Calculations on PbGe₂SiSe₅ (space group Cm) with MACE-MPA-0 (machine-learned potential) yield an atomic volume of 25.8 A^3/atom.
With SevenNet-0 (machine-learned potential), we obtain for Fe₂PtNi (space group I4/mmm) an atomic volume of 12.5 A^3/atom.
With DFT-PBEsol, we obtain for VNbO₄ (space group Cmmm) an atomic volume of 10.8 A^3/atom.
With PET-OMat-S (machine-learned potential), we obtain for FeCoPtNi (space group Pmmm) (-1% uniaxial strain along [010]) an atomic volume of 12.4 A^3/atom.
Calculations on ordered Hf₀.₇₅Ti₀.₂₅N (space group Pm3̄m) (+1.5% uniaxial strain along [111]) with DFT-r2SCAN yield an atomic volume of 11.2 A^3/atom.
With PET-OMat-S (machine-learned potential), we obtain for AlB2-type NbB₂ (+0.5% uniaxial strain along [1-100]) an atomic volume of 9.4 A^3/atom.
With DFT-PBE, we obtain for ordered Ge₀.₂₅Si₀.₇₅ (space group Pm) (-1.5% biaxial strain in the (001) plane) an atomic volume of 20.8 A^3/atom.
With DFT-r2SCAN, we obtain for TaC (space group P6₃mc) an atomic volume of 13.9 A^3/atom. Experimentally, TaC (Fm-3m) has a volume of 11.04 Å³/atom (diffraction).
With vdW-DF, we obtain for ordered Mg₀.₇₅Cd₀.₁₂₅Zn₀.₁₂₅O (space group C2/m) (+1.5% uniaxial strain along [100]) an atomic volume of 10.7 A^3/atom.
Calculations on CoNiGe₂ (space group Pmc2₁) (-1% uniaxial strain along [010]) with DFT (LDA) yield an atomic volume of 12.5 A^3/atom.
With PET-MAD-S 1.6 (machine-learned potential), we obtain for Tl₂InCl₃ (space group Cmmm) an atomic volume of 28.1 A^3/atom.
Calculations on CaF₂ (space group Pmc2₁) with DFT-PBE yield an atomic volume of 14.7 A^3/atom. In the lab, CaF2 (Fm-3m) shows a volume of 13.58 Å³/atom (diffraction).
With PBE+D3(BJ), we obtain for Janus SnSSe an atomic volume of 24.0 A^3/atom.
Calculations on Ag₃Cd (space group P6₃/mmc) (-1.5% uniaxial strain along [0001]) with DFT-PBEsol yield an atomic volume of 17.2 A^3/atom.
With CHGNet 0.3.0 (machine-learned potential), we obtain for La₂FeAlO₆ (space group P4/mmm) (at 5 GPa) an atomic volume of 11.4 A^3/atom.
Calculations on Re₃B (space group Cmcm) (at 5 GPa) with DFT-PBEsol yield an atomic volume of 12.1 A^3/atom. In experiments on Re3B (Cmcm) at ambient pressure, the volume is 12.21 Å³/atom (diffraction).
With DFT-PBEsol, we obtain for InAlN2 (space group P3m1) (-1.5% uniaxial strain along [0001]) an atomic volume of 12.8 A^3/atom.
Calculations on VWO5 (space group I4mm) (at 7.5 GPa) with DFT-r2SCAN yield an atomic volume of 15.7 A^3/atom.
Calculations on RbAgI₂ (space group P3̄m1) (at 4 GPa) with PET-MAD-S 1.6 (machine-learned potential) yield an atomic volume of 32.6 A^3/atom.
With SevenNet-0 (machine-learned potential), we obtain for Cd₆Se₅Te (space group P3m1) an atomic volume of 31.0 A^3/atom.
With PBE+D3(BJ), we obtain for ScSbSeTe₂ (space group Cm) an atomic volume of 26.6 A^3/atom.
With DFT-PBEsol, we obtain for corundum-type In₂O₃ (+2% biaxial strain in the (0001) plane) an atomic volume of 12.9 A^3/atom. In experiments on unstrained In2O3 (R-3c), the volume is 12.61 Å³/atom (diffraction).
Calculations on CrReS₆ (space group P4/m) (at 10 GPa) with PET-OMAD-S (machine-learned potential) yield an atomic volume of 17.6 A^3/atom.
Calculations on MnFeGa₄O₈ (space group F4̄3m) (-1.2% uniaxial strain along [110]) with DFT-PBEsol (remark: not the ground state) yield an atomic volume of 10.6 A^3/atom.